Computed values

- Li<sub>2</sub>TaPO<sub>6</sub> (P4/m): GLLB-SC calculated band gap 4.06 eV
- NbAl<sub>2</sub> (I4/mmm), at 6 GPa: PBE calculated band gap 0.00 eV
- orthorhombic BaCl<sub>2</sub>, -0.75% biaxial strain in the (100) plane: HSE06@PBE calculated band gap 6.28 eV
- In<sub>2</sub>Ga<sub>2</sub>AlN<sub>5</sub> (C222<sub>1</sub>), +0.5% uniaxial strain along [010]: PBE calculated band gap 0.66 eV
- Ge<sub>2</sub>CO<sub>6</sub> (C2): r²SCAN calculated band gap 4.40 eV
- Ba<sub>2</sub>BiNbO<sub>6</sub> (Pmm2): HSE06@PBE calculated band gap 2.75 eV; vs experiment: Ba2BiNbO6 (double perovskite, R-3): band gap = 2.8 eV (film, 300 K, UV-vis-NIR absorption)
- Ga<sub>3</sub>AlP<sub>3</sub>Sb (P3m1), +1.5% biaxial strain in the (10-10) plane: LDA calculated band gap 0.00 eV
- ZrSiC<sub>2</sub> (R3m), +4.5% biaxial strain in the (0001) plane: GW (G0W0@PBEsol) calculated band gap 1.65 eV
- ordered In<sub>0.5</sub>Ga<sub>0.5</sub>Se (R3m), at 6 GPa: HSE06 calculated band gap 1.20 eV
- Fe2OTe, sheet: revPBE calculated band gap 0.00 eV
- CsRbPb<sub>2</sub>I<sub>6</sub> (P4/mmm): mBJ calculated band gap 1.79 eV
- β-BiPd, -0.8% biaxial strain in the (100) plane: PBEsol calculated band gap 0.00 eV; vs experiment: unstrained BiPd (orthorhombic, Cmc21): band gap = 0 eV (a metal, no gap)
- Hf<sub>4</sub>SeS<sub>3</sub>Te<sub>4</sub>, freestanding sheet, -2% biaxial strain in its plane: PBEsol calculated band gap 0.00 eV
- Sb<sub>4</sub>O<sub>4</sub>SeTe (C2/m): PBE+D3(BJ) calculated band gap 0.00 eV
- Sc<sub>2</sub>InAlN<sub>4</sub> (P4/mmm), -1.5% uniaxial strain along [001], other dimensions held: PBEsol calculated band gap 0.76 eV
- Y<sub>2</sub>GeSiO<sub>7</sub> (Cm), on the lattice of In2GeSiO7: r²SCAN calculated band gap 5.53 eV
- Co2PtNiSi4 (Pm), +2.4% uniaxial strain along [010], other dimensions held: PBEsol calculated band gap 0.00 eV
- AlSb (F-43m): PBE+D3(BJ)+SOC calculated band gap 1.00 eV; vs experiment: band gap = 1.6 eV
- ordered Hf<sub>0.25</sub>Ti<sub>0.75</sub>O<sub>2</sub> (P2/m), -1.5% biaxial strain in the (001) plane: GW (G0W0@PBEsol) calculated band gap 3.56 eV
- H (P63/mmc): GW (G0W0@PBE) calculated band gap 14.52 eV; vs experiment: H2 (solid, P63/mmc): optical gap = 11.1 eV (solid hydrogen, absorption edge, approximate)
- BaSnO<sub>3</sub> (Imma): HSE06@PBE calculated band gap 2.54 eV; vs experiment: BaSnO3 (perovskite, Pm-3m): band gap = 3.1 eV
- W<sub>3</sub>MoS<sub>4</sub>Te<sub>4</sub> (Pm), +3% uniaxial strain along [010], other dimensions held: r2SCAN+D3(BJ) calculated band gap 0.00 eV
- Cs<sub>2</sub>GeI<sub>6</sub> (Fm-3m), -3.6% uniaxial strain along [110]: HSE06 (remark: doubtful: the step to a band edge, which was taken from another method's bands, may not hold here) calculated band gap 0.00 eV
- WMoS2Se2 (Pm), +4.5% uniaxial strain along [100]: PBE calculated band gap 0.68 eV; vs experiment: WMoS2Se2 (alloy, P63/mmc): optical gap = 1.74 eV (nanostructure, UV-Vis absorbance)
- CuAu-type Ga<sub>0.5</sub>In<sub>0.5</sub>P, +0.8% biaxial strain in the (001) plane: HSE06@PBE calculated band gap 1.71 eV; vs experiment: Ga0.5In0.5P (phase not stated): band gap = 1.83 eV (p-type layer in tandem cell)
- 2H-WS<sub>2</sub>: PBE0@PBE calculated band gap 2.13 eV; vs experiment: band gap = 1.35 eV (2H, single crystal, 300 K, indirect, optical absorption)
- SnSiGe2O8 (P2/m), +3.38% shear strain between [001] and [010]: HSE06@PBE calculated band gap 3.20 eV
- SnCdSeTe (R3m), on the lattice of SnGeSeTe: LDA calculated band gap 0.00 eV
- Fe<sub>3</sub>PtNi<sub>4</sub> (R-3m), +1.5% biaxial strain in the (0001) plane: PBEsol calculated band gap 0.00 eV
- ordered Ge<sub>0.5</sub>Si<sub>0.5</sub>O<sub>2</sub> (Cmmm): GW (G0W0@PBE) calculated band gap 5.17 eV
- Sn3Si2GeO12 (P2), at 2.5 GPa: HSE06@PBE calculated band gap 3.71 eV
- AlCu (R-3m), on the lattice of PtCu: LDA calculated band gap 0.00 eV; vs experiment: unstrained AlCu (C2/m): band gap = 0 eV (metallic, no gap)